DFT results

CdFeNa2As2 [No. 115], collinear AFM, moments changing sign from one (100) plane to the next
functional: PBEsol
net magnetization: 0.00 μB per atom

GeScSb3Te7 [P3m1]
functional: rev-vdW-DF2
hole effective mass (harmonic mean over directions): 0.126 m_e

ordered Hf0.4Zr0.2Ti0.4N [No. 160]
functional: LDA
unit-cell parameter a: 3.092 Å
unit-cell edge length c: 37.78 Å
mass density: 9.779 g cm⁻³
average nearest-neighbor distance ⟨dNN⟩: 2.170 Å
shortest center-to-vertex distance in the Hf coordination polyhedron: 2.198 Å
d_max from Hf to its first coordination shell: 2.224 Å

AlIn3Sc3N7 [No. 8], +1% (001) biaxial strain
functional: mBJ
calculated energy band gap: 2.19 eV

anatase HfO2 [I41/amd]
functional: LDA
mass density: 8.563 g cm⁻³
average nearest-neighbor distance ⟨dNN⟩: 2.040 Å
unit-cell parameter a: 3.956 Å
unit-cell edge length c: 10.43 Å
average nearest-neighbor distance at the 6-coordinate Hf site: 2.063 Å
measured: HfO2 (tetragonal, P42/nmc): density 10010 kg/m³

ordered Nb0.25Ta0.75P [No. 6], uniaxially strained by -2.4% along [100]
functional: PBE
average volume per atom: 16.1 Å^3/atom

MnLi2Cl4 [No. 69], +1.5% (001) biaxial strain
functional: PBE
average volume per atom: 20.1 Å^3/atom

pseudobrookite TiFe2O5
functional: PBEsol
d_max from Ti to its first coordination shell: 2.069 Å

Sn2NiAg5 [No. 25]
functional: PBEsol
bulk elastic modulus: 110 GPa

CdRbBr3 [No. 221]
functional: SevenNet-0 (machine-learned potential)
bulk elastic modulus: 26 GPa

InAg [No. 123]
functional: r2SCAN
electronic density of states near the Fermi level (within about 0.2 eV): 0.328 states/eV per atom
⟨vF⟩: 12.25 10⁵ m/s

ordered LiZn0.25Cd0.75As [No. 215], at 4 GPa
functional: PBE
unit-cell parameter a: 6.103 Å
mass density: 5.334 g cm⁻³
average nearest-neighbor distance ⟨dNN⟩: 2.609 Å
shortest center-to-vertex distance in the Zn coordination polyhedron: 2.538 Å
d_max from Zn to its first coordination shell: 2.538 Å
relative change in volume ΔV/V0: -6.844 %

rock-salt PbSe [Fm-3m]
functional: LDA
calculated direct gap Eg,dir: 0.257 eV
measured: smallest direct gap 0.29 eV (rocksalt, 300 K)

rock-salt InAs [No. 225]
functional: revPBE+D3(BJ)
elastic stiffness constant C44: 18.02 GPa
Poisson's ratio from the Hill-averaged bulk and shear moduli: 0.310
polycrystalline P-wave velocity: 4.061 km/s
S-wave velocity of the polycrystalline material: 2.130 km/s
θD^el: 252.1 K
measured: InAs (F-43m): Poisson's ratio 0.3, longitudinal speed of sound 4.28 km/s, transverse speed of sound 2.35 km/s; InAs (sphalerite, F-43m): Debye temperature 262 K (0 K)

Au4Li12SO11 [No. 38], uniaxially strained by +0.75% along [010]
functional: PBEsol
average volume per atom: 11.1 Å^3/atom

Ta2CrC2 [R-3m], spins ferromagnetic
functional: PBEsol
ΔHf: -0.32 eV/atom

TiWN [No. 31]
functional: PET-OMat-S (machine-learned potential)
bulk elastic modulus: 259 GPa

InGa4AlSb6 [Cm], -3% biaxial strain in the (001) plane
functional: PBE
strain energy per atom: 15.39 meV/atom
mean in-plane stress σ∥ (positive = tensile): -2.696 GPa

LiTaF3 [P63/mmc], -2.4% uniaxial strain along [1-100]
functional: PBE
electronic density of states near the Fermi level (within about 0.2 eV): 0.910 states/eV per atom
strain energy per atom: 0.152 meV/atom
axial stress under uniaxial loading (tensile positive): -0.126 GPa

CuPt-ordered GaP0.5As0.5 [No. 160]
functional: PBE0@PBE
calculated energy band gap: 2.51 eV
measured: GaP0.5As0.5 (alloy, F-43m): band gap 2.05 eV

LuLaO3 [No. 156], +1% (0001) biaxial strain
functional: PBEsol
minimum optical phonon frequency ω_min at the Γ point (imaginary modes negative): 99.07 cm-1
average high-frequency dielectric constant: 4.785
orientationally averaged refractive index in the long-wavelength limit: 2.188
signed birefringence (nε − nω): -0.027

wurtzite AlN [P63mc]
functional: PBEsol
remark: without LO-TO splitting
highest Γ-point phonon frequency: 712 cm-1
measured: AlN (F-43m): highest zone-centre phonon 646 cm⁻¹ (film, infrared spectroscopic ellipsometry)

BiBa2NbO6 [P4/mmm]
functional: MACE-MPA-0 (machine-learned potential)
average volume per atom: 16.4 Å^3/atom

MoNb [No. 65], +3.6% shear, axes [010] and [001]
functional: PBE
electronic density of states near the Fermi level (within about 0.2 eV): 0.640 states/eV per atom
⟨vF⟩: 7.364 10⁵ m/s
strain energy per atom: 7.927 meV/atom
σ_shear: 4.123 GPa

Heusler SnFe2Ti [No. 225]
functional: PBEsol
remark: without LO-TO splitting
highest Γ-point phonon frequency: 273 cm-1

Mn2Co2N [P4/mmm], -2% biaxial strain in the (110) plane
functional: r2SCAN
electronic density of states near the Fermi level (within about 0.2 eV): 0.670 states/eV per atom
spin polarization P close to the Fermi level: -7.55 %
highest spin moment of any atom: 3.077 μB

AuCa2N [No. 225], at 2.5 GPa
functional: AM05
calculated energy band gap: 0.24 eV

glaserite-type K3NaSe2O8 [P-3m1], -1.5% uniaxial strain along [1-100]
functional: r2SCAN
unit-cell parameter a: 5.782 Å
unit-cell edge length c: 7.490 Å
mass density: 3.231 g cm⁻³
average nearest-neighbor distance ⟨dNN⟩: 1.911 Å
shortest center-to-vertex distance in the Na coordination polyhedron: 2.320 Å
d_max from Na to its first coordination shell: 2.360 Å
measured: unstrained K3NaSe2O8 (P-3m1): a = 5.906, c = 7.552 Å (diffraction)

ordered Sc0.5In0.5N [No. 123], uniaxially strained by +1% along [001]
functional: r2SCAN
average volume per atom: 12.2 Å^3/atom

NbSrO3 [No. 221], constrained to the SrFeO3 lattice
functional: r2SCAN
remark: doubtful
electronic density of states near the Fermi level (within about 0.2 eV): 0.194 states/eV per atom

ordered InAl0.5Ga0.5O3 [No. 146]
functional: HSE06@PBE
calculated direct gap Eg,dir: 3.926 eV

Mn [Im-3m]
functional: PBE
average volume per atom: 11.0 Å^3/atom
measured: Mn (I-43m): volume 12.21 Å³/atom (298 K, diffraction)